DFT results

Compound  Space group  Case  observed  Method  Volume [Å3/atom]
Tc₂RuAl₂B₂  Cmmm, orthorhombic  -  -  r2SCAN  11
Li2BaGeO4  I-42m  -  -  HSE06  13
LiMgNi₂Ga₂  P-3m1, trigonal  -  -  r2SCAN  13
half-Heusler ScNiSb  F-43m  -  -  r2SCAN  19
S12A7 (Sr₁₂Al₁₄O₃₃)  P1, triclinic  -  -  HSE06  16
Mo₁₂NiSi₃  Fm-3, cubic  -  -  r2SCAN  14
ZrFe6Ga6  Immm  -  -  r2SCAN  14
ZrTi2SnN  Cmcm  -  -  r2SCAN  16
BaLaSb  I4/mmm, tetragonal  -  -  r2SCAN  39
Ba₃TeO₄Br₂  Amm2, orthorhombic  -  -  r2SCAN  24
Na2SnS2  Pbcn  -  -  r²SCAN+rVV10  26
CaIn₂P₂  P6₃/mmc, hexagonal  -  volume 24.39 Å³/atom (90 K, diffraction)  r²SCAN+rVV10  25
NiMn2Te4  Fd-3m  -  -  r2SCAN  25
Sc₃O₄Cl  Cmcm, orthorhombic  -  -  r2SCAN  14
orthorhombic perovskite calcium hafnium oxide  -  -  -  r²SCAN+rVV10  13
La₄SiO₂  Cmcm, orthorhombic  -  -  r²SCAN+rVV10  22
Mn3N  P6322  -  -  r2SCAN  12
Zn(C₂H₅N₅)(CO₃)  Pna2₁, orthorhombic  -  -  r²SCAN+rVV10  12
β-Gd₂B₄O₉  -  -  -  r2SCAN  9
ordered Hg₀.₈Cd₀.₂Te₀.₂Se₀.₈  I-4m2, tetragonal  -  -  HSE06  31
Er₂SnC  P6₃/mmc, hexagonal  -  -  r2SCAN  22
BaDy2NiO5  Immm  -  volume 13.75 Å³/atom (diffraction)  r²SCAN+U  14
CeTe  Fm-3m  -  volume 31.95 Å³/atom (diffraction)  r2SCAN  33
CsSbSe2  P21/c  -  volume 35.65 Å³/atom (diffraction)  r²SCAN+rVV10  35
ZrTeS  P-3m1, trigonal  -  -  rev-vdW-DF2  26
V₃GaC  Cmcm, orthorhombic  -  -  r2SCAN  12
RhNbO₄  I4₁md, tetragonal  -  -  HSE06  11
ordered Sn₀.₅Ge₀.₅O₂  I4₁md, tetragonal  -  -  r2SCAN  11
NiRhSn4  I422  -  -  r2SCAN  19
Cu₂CdSnTeS₃  Cm, monoclinic  -  -  r2SCAN  23
Y₄Sb₃  R-3m, rhombohedral  no spin  Y4Sb3 (I-43d): volume 26.47 Å³/atom (diffraction)  optB86b-vdW  31
ordered Ba₀.₅Sr₀.₅Dy₂O₄  Pmc2₁, orthorhombic  -  -  PBE0  15